Computed values

Experiment gives Hg3TeCl4 (orthorhombic) a density of 6.52 g/cm³. Calculations on trigonal Hg3TeCl4 in #143 with GGA-PBE yield a volumetric mass density of 4.24 g/cm3, an energy above the convex hull of competing phases of 27 meV/atom and an E_coh of 1.63 eV atom⁻¹.

Calculations on trigonal K2OsSnH6 in #156 with r²SCAN yield a net magnetization of 0.0 μB/atom.

With r²SCAN+U, we obtain for tetragonal Na3FeO4 in #121 a saturation magnetisation μ_0M_s of 0.30 T and an E(lowest non-FM order) − E(FM) of 5.6 meV per magnetic atom.

With r²SCAN+rVV10, we obtain for monoclinic RbFe2Br7 in #5 an E(lowest non-FM order) − E(FM) of -46 meV per magnetic atom.

With r²SCAN+rVV10, we obtain for monoclinic CsAg(NO3)2 in #12 a mean atomic volume of 15 Å^3/atom.

Calculations on trigonal PbOs2O6 in #162 with r²SCAN yield a computed minimum direct band gap of 1.05 eV.

In experiments on Mn2Au (I4/mmm), the volume is 15.76 Å³/atom (diffraction). With r²SCAN, we obtain for hexagonal Mn2Au in #180 a mean atomic volume of 16 Å^3/atom.

Calculations on tetragonal Rb2ZnPdF6 in #87 with r²SCAN yield a net magnetization of 0.0 μB/atom.

Calculations on orthorhombic K2HfS3 in #36 with r²SCAN yield a volumetric mass density of 3.39 g/cm3, an energy above the convex hull of competing phases of 6 meV/atom and an E_coh of 4.55 eV atom⁻¹.

With r²SCAN, we obtain for hexagonal Gd2Os3Ir6B6 in #191 a volumetric mass density of 14.84 g/cm3, an energy above the convex hull of competing phases of 106 meV/atom, an E_coh of 7.10 eV atom⁻¹ and a density of states at the Fermi level of 0.34 per eV per atom.

With r²SCAN, we obtain for Ti3Ge in Cmcm (no spin) a volumetric mass density of 5.38 g/cm3, an E_coh of 4.92 eV atom⁻¹ and a density of states at the Fermi level of 0.96 per eV per atom.

Calculations on orthorhombic GeSeS in #25 with r²SCAN+rVV10 yield a net magnetization of 0.0 μB/atom.

With GGA-PBE, we obtain for monoclinic BeZrN2 in #14 a volumetric mass density of 5.25 g/cm3, an energy above the convex hull of competing phases of 87 meV/atom and an E_coh of 6.37 eV atom⁻¹.

With r²SCAN+D4, we obtain for h-GaTe a net magnetization of 0.0 μB/atom.

With r²SCAN+U, we obtain for monoclinic Rb2MnO4 in #12 (remark: the magnetic order is undecided) a max. atomic moment of 0.82 μB, a saturation magnetisation μ_0M_s of 0.09 T and an E(lowest non-FM order) − E(FM) of 0.0 meV per magnetic atom.

With r²SCAN+D4, we obtain for monoclinic NbBr5 in #12 a net magnetization of 0.0 μB/atom.

Calculations on hexagonal LaBr3 with derived from r²SCAN and from the RPA on formation and cohesion (on PBEsol's orbitals) yield a ΔEf(RPA) − ΔEf(DFT) of 0.09 eV atom⁻¹.

With r²SCAN, we obtain for rhombohedral Zn2FeTaO6 in #146 an E_f of -2.1 eV atom⁻¹.

Calculations on SrTcCoSi2 in P4/nmm with r²SCAN yield a mean atomic volume of 18 Å^3/atom.

With r²SCAN, we obtain for KPd2F5 in Imma a maximal altermagnetic spin-splitting energy of 0.34 eV, an average altermagnetic spin splitting of 0.047 eV and an energy gain of the most stable altermagnetic configuration over the lowest non-altermagnetic one of 0.4 meV per magnetic atom.

With HSE, we obtain for LiSnN in P63mc a computed minimum direct band gap of 2.03 eV.

Calculations on monoclinic Mg2ScO2(BO3) in #8 with HSE yield a computed minimum direct band gap of 5.29 eV.

With r²SCAN, we obtain for CsAlH2 in Cmcm a mean atomic volume of 24 Å^3/atom.

Calculations on tetragonal Zr4AlAs in #97 with r²SCAN yield an E_f of -0.8 eV atom⁻¹.